First-principles data

We ran DFT-PBEsol on ordered Ge0.75Si0.25O2 (R-3, rhombohedral) (+2.4% biaxial strain in the (0001) plane) and found that its lattice constant a is 6.695 Å, its lattice constant c is 8.062 Å, its mass density is 5.953 g/cm^3, its average nearest-neighbor distance ⟨dNN⟩ is 1.885 Å, its shortest center-to-vertex distance in the O coordination polyhedron is 1.854 Å and its distance from O to its farthest first-shell neighbor is 1.984 Å.
When SnPbGe2 (Pmm2) (-1.6% uniaxial strain along [001]) is calculated with DFT-PBE, the lattice constant a is 4.391 Å, the b lattice parameter is 4.495 Å, the lattice constant c is 6.359 Å, the mass density is 6.234 g/cm^3, the average nearest-neighbor distance ⟨dNN⟩ is 2.658 Å and the shortest center-to-vertex distance in the Sn coordination polyhedron is 2.705 Å.
We ran DFT-PBEsol on YPtBi (F-43m) and found that its lattice constant a is 6.649 Å, its mass density is 11.14 g/cm^3, its average nearest-neighbor distance ⟨dNN⟩ is 2.879 Å, its shortest center-to-vertex distance in the Pt coordination polyhedron is 2.879 Å and its distance from Pt to its farthest first-shell neighbor is 2.879 Å. In experiments on it, a = 6.65 Å (half-Heusler, powder X-ray diffraction).
We ran DFT-PBE on MnPtNi2 (Pmm2, orthorhombic) (-1.6% biaxial strain in the (010) plane) and found that its lattice constant a is 3.622 Å, its b lattice parameter is 3.802 Å, its lattice constant c is 7.267 Å, its mass density is 12.19 g/cm^3, its average nearest-neighbor distance ⟨dNN⟩ is 2.514 Å and its shortest center-to-vertex distance in the Pt coordination polyhedron is 2.563 Å.